Calculated properties

trigonal ordered MoSSe$_{0.5}$Te$_{0.5}$ in #156, neutral point defect v$_\text{Mo}$ (site 4 of 4), vs. pure elements, 36 atoms/cell | r2SCAN (remark: doubtful: it includes the strain energy of another functional's geometry) | defect formation energy: 5.5 eV
cubic YTh$_{3}$ in #221, neutral point defect v$_\text{Th}$, supercell of 32 atoms | r2SCAN | average DOS within approximately ±0.4 eV of the Fermi level: 1.502 states/eV per atom
cubic Li$_{2}$AgCd in #216 | PET-OMAD-S (machine-learned potential) | B$_{0}$: 48 GPa
trigonal ordered Ga$_{0.5}$Al$_{0.5}$N in #156, neutral point defect Al$_\text{i}$, vs. pure elements, 36 atoms/cell | PBEsol | defect formation energy: 7.3 eV
hexagonal Si$_{3}$As$_{3}$N in #176, (0001) facet, 5.7-Å-thick slab | HSE06@PBE | calculated E$_{gap}$: 1.6 eV
Al4SbAs3 in P-43m | PBE+D3(BJ) | effective mass of electrons: 0.16 m_e
monoclinic NbSnS$_{2}$Se$_{2}$ in #8 | PBE+D3(BJ) | average interlayer distance d: 5.714 Å
monoclinic ordered GeS$_{0.5}$Se$_{0.5}$ in #11, 2D sheet, 4L | HSE06@PBE | electron affinity: 3.4 eV
Sn2PtS5Se in P3m1 | rev-vdW-DF2 | formation energy from the elements: -0.5 eV atom⁻¹
beta-silicon nitride, (0001) facet, 7.3-Å-thick slab | RPBE (remark: doubtful: it includes the strain energy of another functional's geometry) | E$_{surf}$: 2.5 J/m2; vs experiment: Si3N4 (phase not stated): mean surface energy 1.8 J/m² (clean powder surface)
trigonal Zr$_{6}$CO in #149 | PBE (remark: doubtful: it includes the strain energy of another functional's geometry) | formation energy from the elements: -0.9 eV atom⁻¹
monoclinic ordered Hf$_{0.5}$Ti$_{0.5}$SnS$_{4}$ in #12 | optB86b-vdW (remark: doubtful: it includes the strain energy of another functional's geometry) | energy of mixing ΔE$_{mix}$ (reference states: TiSnS$_{4}$ and HfSnS$_{4}$, both in space group Imma): 2.716 meV/atom
hexagonal TiMn$_{2}$ in #194 | r2SCAN | average DOS within approximately ±0.4 eV of the Fermi level: 1.181 states/eV per atom
β-silicon carbide, point defect Sb$_\text{C}$, 1/27 substitution | LDA (remark: doubtful) | net spin magnetization integrated over the cell: 0.002 μB | highest spin magnetic moment among all atomic sites: 0.000 μB
Zn2AsBr, selenium replacing arsenic (SeAs) in a sheet, 1-in-9 replacement | LDA (remark: doubtful) | vacuum work function: 3.5 eV
trigonal Si$_{5}$C in #156, point defect P$_\text{C}$, 1/4 substitution | PET-OMAD-S (machine-learned potential) | substitution energy E$_{sub}$: -1.7 eV
CuPt-ordered Ga2AsSb in R3m, (11-20) surface, 8.3 Å film | revPBE | electron affinity: 3.6 eV
FeNiB2 in Pmn21 | PBE | a: 3.074 Å | cell length b: 5.196 Å | c lattice constant: 3.960 Å | density: 7.149 g/cc | nearest-neighbor distance averaged over all atoms: 1.966 Å | smallest interatomic separation: 1.846 Å
hexagonal ordered TaAs$_{0.5}$P$_{0.5}$ in #187, neutral point defect v$_\text{Ta}$, vs. pure elements, 36 atoms/cell | PBEsol | defect formation energy: 4.3 eV
monoclinic Ga$_{4}$Al$_{3}$As$_{7}$ in #8, neutral point defect v$_\text{Ga}$ (site 3 of 4), supercell of 42 atoms | PBEsol | average outward relaxation of the first-neighbor shell around the defect: -0.261 Å | largest host-atom relaxation distance: 0.305 Å
orthorhombic Sc$_{2}$In$_{2}$AlGaN$_{6}$ in #25, point defect Hg$_\text{In}$ (site 2 of 2), 1/4 substitution | PBE | substitution energy E$_{sub}$: 3.2 eV
ilmenite-type MgSnO3 in R-3, (0001) surface, 14.1 Å film | PBEsol | electron affinity: 3.3 eV
orthorhombic ordered LiTa$_{0.5}$Nb$_{0.5}$O$_{3}$ in #38, neutral point defect Nb$_\text{Li}$, supercell of 30 atoms | PBE | average outward relaxation of the first-neighbor shell around the defect: -0.068 Å | largest host-atom relaxation distance: 0.278 Å
chalcostibite CuSbS2 in Pnma | PET-MAD-S 1.6 (machine-learned potential) | average volume per atom: 21 Å3/atom; vs experiment: volume 20.69 Å³/atom (diffraction)